Simulation summary

rocksalt potassium iodide; revTPSS; volume 46.0 Å³/atom; vs experiment: volume 44.09 Å³/atom (diffraction)
CrS [C2/c]; vdW-DF2; volume 18.7 Å³/atom; vs experiment: CrS (P63/mmc): volume 14.81 Å³/atom (diffraction)
thallium chloride (TlCl) [#221]; r2SCAN+D3 (remark: D3 may have made this false); TO phonon at Γ 54.9 cm⁻¹; vs experiment: zone-centre TO phonon 63.71 cm⁻¹
calomel (mercurous chloride); HSE06; volume 31.2 Å³/atom; vs experiment: volume 27.35 Å³/atom (diffraction)
cubic rubidium hexaiodotellurate; revPBE; lattice constant a 12.427 Å
BaO11V6 [#194]; revPBE; isotropic shear modulus 85.9 GPa; isotropic Young's modulus 221 GPa; isotropic Poisson's ratio 0.287; elastic constant C11 317 GPa; elastic constant C12 139 GPa; elastic constant C13 105 GPa
tetragonal spinel lithium zinc niobate; PBEsol; lattice constant a 6.060 Å; lattice constant c 8.342 Å; vs experiment: a = 6.08, c = 8.399 Å (diffraction)
xenotime holmium phosphate; BLYP (remark: without LO-TO splitting); top optical phonon 990 cm-1; vs experiment: highest zone-centre phonon 1055 cm⁻¹ (295 K, micro-Raman)